{"formula": "Ru3GaGe2", "sg": "P6/mmm", "xc": "PBEsol", "V/N [Å^3/atom]": 16.4}
{"formula": "Dy2Si2O7", "sg": "C2/m", "xc": "PBEsol", "V/N [Å^3/atom]": 13.0, "experiment": "Dy2Si2O7 (P-1): volume 12.03 Å³/atom (293 K, diffraction)"}
{"formula": "Mn3Co13", "sg": "Cmm2", "xc": "MACE-MPA-0 (machine-learned potential)", "V/N [Å^3/atom]": 10.9}
{"formula": "TiPtAu7", "sg": "Imm2", "xc": "r2SCAN", "V/N [Å^3/atom]": 17.2}
{"formula": "ordered Ta0.375Nb0.625N", "sg": "P-6m2", "case": "P-6m2 order with 19% unlike pairs", "xc": "PBEsol", "V/N [Å^3/atom]": 10.6}
{"formula": "Y3Co3Sn", "sg": "Cmcm", "xc": "r2SCAN", "remark": "doubtful", "V/N [Å^3/atom]": 20.3}
{"formula": "HfNbS4", "sg": "P2/m", "xc": "r2SCAN+D3(BJ)", "V/N [Å^3/atom]": 20.7}
{"formula": "Bi8Te3", "sg": "R-3m", "case": "-1% uniaxial strain along [0001]", "xc": "GFN1-xTB (tight binding)", "V/N [Å^3/atom]": 32.3}
{"formula": "WMo3VC5", "sg": "Amm2", "case": "+2% uniaxial strain along [001]", "xc": "CHGNet 0.3.0 (machine-learned potential)", "V/N [Å^3/atom]": 10.3}
{"formula": "Mg2SiSe4", "sg": "Fd-3m", "xc": "r2SCAN", "V/N [Å^3/atom]": 22.1}
{"formula": "Ni3AuIn2", "sg": "P6/mmm", "xc": "r2SCAN", "V/N [Å^3/atom]": 16.7}
{"formula": "tetragonal perovskite SrSnO3", "case": "-1.5% biaxial strain in the (001) plane", "xc": "HSE06", "V/N [Å^3/atom]": 13.0, "experiment": "unstrained SrSnO3 (Pnma): volume 13.07 Å³/atom (diffraction)"}
{"formula": "Sr2Sc2O5", "sg": "P4/mmm", "case": "-0.75% biaxial strain in the (100) plane", "xc": "HSE06", "V/N [Å^3/atom]": 14.3}
{"formula": "wolframite-type NiMoO4", "sg": "P2/c", "case": "spins parallel", "xc": "PBEsol", "V/N [Å^3/atom]": 10.2}
{"formula": "GaBN2", "sg": "P3m1", "case": "+2% biaxial strain in the (0001) plane", "xc": "PBEsol", "V/N [Å^3/atom]": 8.8}
{"formula": "CsBiCl6", "sg": "R-3m", "xc": "BEEF-vdW", "V/N [Å^3/atom]": 37.5}
{"formula": "Sc5Cu4Al", "sg": "P4/mmm", "case": "+1.5% uniaxial strain along [100]", "xc": "PET-OMat-S (machine-learned potential)", "V/N [Å^3/atom]": 17.7}
{"formula": "Ti5AgIn4", "sg": "P4/mmm", "xc": "SOGGA", "V/N [Å^3/atom]": 17.9}
{"formula": "C6F6", "sg": "P21/c", "xc": "LDA", "V/N [Å^3/atom]": 10.9, "experiment": "C6F6 (I41/a): volume 12.62 Å³/atom (125 K, diffraction)"}
{"formula": "Ti3NbB4", "sg": "R-3m", "xc": "PET-OMat-S (machine-learned potential)", "V/N [Å^3/atom]": 11.8}
{"formula": "Mg2Hg4Se5S", "sg": "P1", "xc": "PET-OMat-S (machine-learned potential)", "V/N [Å^3/atom]": 28.8}
{"formula": "HfTa2AlC4", "sg": "P1", "xc": "PBEsol", "V/N [Å^3/atom]": 11.0}
{"formula": "Pd3In", "sg": "Pm-3m", "case": "+2.4% biaxial strain in the (110) plane", "xc": "r2SCAN", "V/N [Å^3/atom]": 16.5}
{"formula": "Ni4AgSe8", "sg": "F-43m", "case": "+2.4% uniaxial strain along [111]", "xc": "HISS", "V/N [Å^3/atom]": 20.0}
{"formula": "SnPb4Se5", "sg": "R-3m", "case": "-2.4% uniaxial strain along [1-100]", "xc": "PBEsol", "V/N [Å^3/atom]": 27.7}
{"formula": "CrAg3Te4", "sg": "P-43m", "xc": "PBEsol", "V/N [Å^3/atom]": 31.5}
{"formula": "Hf3Mo2C2N3", "sg": "R3m", "case": "at 7.5 GPa", "xc": "SevenNet-l3i5 (machine-learned potential)", "V/N [Å^3/atom]": 11.1}
{"formula": "Fe3Ni2", "sg": "P4/mmm", "xc": "MACE-MPA-0 (machine-learned potential)", "V/N [Å^3/atom]": 11.5}
{"formula": "Ba2AlNbO6", "sg": "Fm-3m", "xc": "PBEsol", "V/N [Å^3/atom]": 12.5}
{"formula": "B3P2As", "sg": "P3m1", "xc": "r2SCAN", "V/N [Å^3/atom]": 12.3}
{"formula": "InScPt2Ga2", "sg": "P-3m1", "case": "at 7.5 GPa", "xc": "r2SCAN", "V/N [Å^3/atom]": 16.4}
{"formula": "Pt2NiCu9", "sg": "Cmmm", "case": "+3% biaxial strain in the (001) plane", "xc": "EAM (force field)", "V/N [Å^3/atom]": 11.9}